- hexagonal Li2AgP(0001) surface [P6_3/mmc], t_film = 11.5 Å: PBE work function 2.1 eV
- ScAlN2 [Pmmn], (010) surface, 4.4 Å film: HSE06 calculated band gap 2.8 eV
- 2H-WTe2 [P6_3/mmc], freestanding sheet, 3L: HSE06@PBE calculated smallest direct gap 1.435 eV
- L12 AlFe3(111) surface, t_film = 10.4 Å: r²SCAN+rVV10 density of states within about 0.2 eV of the Fermi level 0.584 states/eV per atom, spin polarisation near the Fermi level -66.82 %, largest spin moment on one atom 2.703 μB
- orthorhombic ordered WGe0.5Si1.5 [Amm2]: PBEsol (remark: doubtful) density of states within about 0.2 eV of the Fermi level 0.121 states/eV per atom
- rhombohedral ordered Ga0.5Al0.5As(11-20) surface [R3m], t_film = 6.0 Å: BLYP electron affinity 4.4 eV
- hexagonal LuLa [P-6m2]: PBEsol elastic constant C13 24.92 GPa, elastic constant C33 64.59 GPa, elastic constant C44 17.60 GPa, Poisson's ratio (Hill average) 0.284, longitudinal speed of sound in a polycrystal 2.627 km/s, transverse speed of sound in a polycrystal 1.443 km/s
- Fe2AlGaF10 [C2/m]: PBE (remark: doubtful) mean distance from Ga to its 6 nearest neighbours 1.909 Å
- triclinic ordered PtS0.8Se1.2 [P1], neutral vacant Pt site (VPt) (site 1 of 5), periodic cell with 30 atoms: PBE+D3(BJ) (remark: doubtful) density of states within about 0.4 eV of the Fermi level 0.288 states/eV per atom
- 2H-SnS2, freestanding sheet, 4L: r²SCAN+D3(BJ) ionization energy 6.9 eV; vs experimental value: SnS2 (P-3m1): ionisation energy = 6.44 eV (single crystal, 300 K, slight surface contamination, possible band bending, XPS)
- monoclinic HfNbAl6(010) surface [C2/m], t_film = 9.7 Å: r²SCAN density of states within about 0.2 eV of the Fermi level 0.478 states/eV per atom
- ordered AlTe0.5Se0.5, freestanding sheet: r²SCAN (remark: doubtful) ionization energy 5.6 eV
- CsBrF6 [R-3], (11-20) surface, 8.0 Å film: PBE+D3 electron affinity 4.4 eV
- TaSe2, Sb substituting for Ta in a sheet, 14.3% Sb: PBE work function 5.4 eV
- trigonal ordered Sn0.5Ge0.5S2 [P3m1], Sb dopant on a Sn site (SbSn), 1 out of 4: MACE-MPA-0+D3(BJ) (machine-learned potential) substitution energy 0.9 eV
- orthorhombic ordered Mg0.25Zn0.75S0.5Se0.5 [Amm2]: AM05 calculated widest gap near the Fermi level 1.957 eV, calculated gap between filled and empty levels 1.957 eV
- fcc Ni: LDA density of states at the Fermi level 1.808 states/eV per atom, mean Fermi velocity 2.784 10⁵ m/s, spin polarisation near the Fermi level -81.01 %, largest spin moment on one atom 0.651 μB; vs experimental value: ordered moment = 0.62 μB (for Ni, neutron scattering)
- monoclinic ordered Sn0.2Ge0.8(100) surface [C2/m], hydrogen-terminated film, 18.2 Å thick: PBE electron affinity 4.3 eV
- tetragonal HfNbCN(110) surface [P4/mmm], t_film = 4.5 Å: PBE density of states within about 0.2 eV of the Fermi level 0.453 states/eV per atom
- zinc-blende InP(110) surface [F-43m], t_film = 8.4 Å: PBEsol electron affinity 4.1 eV; vs experimental value: electron affinity = 4.4 eV ((110) face, derived from the photoelectric threshold)
- trigonal GaAl2P3(11-20) surface [P3m1], t_film = 7.7 Å: PBE0@PBE calculated band gap 2.6 eV
- trigonal ordered In0.25Ga0.75Te0.25Se0.75 [P3m1], neutral vacant Ga site (VGa) (next to 1 Ga and 3 Se), (0001) biaxial strain ε = -0.75% (indexed on the ordered crystal's axes), 32 atoms per cell: LDA (remark: doubtful) net spin moment of the cell 0.322 μB, largest spin moment on one atom 0.113 μB
- rock-salt TiN [Fm-3m], (110) surface, 9.0 Å film: PBEsol calculated band gap 0.0 eV; vs experimental value: bulk TiN (rock-salt (B1), Fm-3m): band gap = 0 eV (a metal, no gap)
- orthorhombic ordered Cd0.5Hg0.5Se(110) surface [Pmn2_1], t_film = 11.4 Å: r²SCAN surface energy 0.2 J/m²
- 4H-SiC [P63mc], (10-10) surface, 8.0 Å film, hydrogen-capped: MS2 ionization energy 5.3 eV
- rhombohedral Bi(11-20) surface, t_film = 13.6 Å: PBEsol mean distance to the nearest neighbour 3.038 Å, distance between the film's outermost nuclei 11.12 Å, shortest distance between two atoms 3.036 Å
- trigonal In3P2As [P3m1], Sb dopant on a P site (SbP) (site 2 of 2), 1 out of 8: LDA calculated gap between filled and empty levels 0.000 eV
- rhombohedral ordered Cd0.5Zn0.5GeO3 [R3]: PBE0@PBE calculated band gap 4.0 eV
- tetragonal VS2(100) surface [P4_2/mnm], t_film = 17.0 Å: PBE (remark: doubtful: it includes the strain energy of another functional's geometry) surface energy 0.3 J/m²
- hexagonal NbMoSe4 [P-6m2], neutral vacant Nb site (VNb), periodic cell with 24 atoms: PBE density of states within about 0.4 eV of the Fermi level 0.293 states/eV per atom
- Ti2MnCo [P4/mmm]: r²SCAN calculated band gap 0.0 eV
- trigonal Al2GaB3N3P3 [P31m]: r²SCAN electron effective mass 0.28 electron masses